Computed values

Task: estimate the DFT (r2SCAN) result for trigonal SrB₂O₃F₂ in No. 157.
Answer: B0 97 GPa

Task: estimate the MACE-MPA-0 (machine-learned potential) result for GdGaO3 in Pm-3m.
Answer: B0 185 GPa

Q: What does hybrid DFT (HSE06) give for trigonal Ca₂YTe₃ in No. 164?
A: The B0 is 47 GPa.

Task: estimate the DFT (PBEsol) result for orthorhombic WRu₆Ti₅ in No. 65 (constrained to the WRu₆Al₅ lattice).
Answer: B0 314 GPa

Q: What does DFT (PBEsol) give for tetragonal RhCo₂Ir₂Al₅ in No. 123?
A: The B0 is 217 GPa.

Task: estimate the PET-OMAD-S (machine-learned potential) result for rhombohedral Cd₆S₅Se in No. 160.
Answer: B0 59 GPa

Task: estimate the r2SCAN+rVV10 result for BeSe in P-3m1.
Answer: B0 36 GPa
Measurements on BeSe (zinc blende (B3), F-43m) find a bulk modulus of 92.2 GPa (powder, 300 K).

Task: estimate the DFT (PBEsol) result for cubic TiTcNiAl in No. 216.
Answer: B0 197 GPa

Task: estimate the DFT (r2SCAN) result for trigonal Co₂Al₂Si in No. 164.
Answer: B0 175 GPa

Task: estimate the DFT (PBEsol) result for monoclinic In₂Sc₃GaN₆ in No. 6.
Answer: B0 193 GPa

Task: estimate the PET-OMat-S (machine-learned potential) result for tetragonal Y₄Sc₃ in No. 139.
Answer: B0 40 GPa

Task: estimate the DFT (PBEsol) result for hexagonal PtAs in No. 194.
Answer: B0 161 GPa